DFT results

formula & space group & case & theory & result & measured \\
\hline
ZrO2 & Pca21 & - & revTPSS & harmonic mean of the directional hole effective masses 1.927 m0 & - \\
Li2Ti7Nb6O30 & P3 & -4.5% uniaxial strain along [1-100] & DFT-HSE06 & calculated direct band gap 4.046 eV; ΔE vs. the undeformed cell 12.53 meV/atom; uniaxial stress (tension positive) -7.905 GPa & - \\
rock-salt YN & Fm-3m & - & WC & atomic volume 14.4 Å³/atom & volume = 14.50 Å³/atom (diffraction) \\
Cd1 Cu2 Si1 Te4 & Ama2 & shear strain of +2.25% between the [100] and [010] directions & DFT-HSE06 & m_e* 0.19 m0 & - \\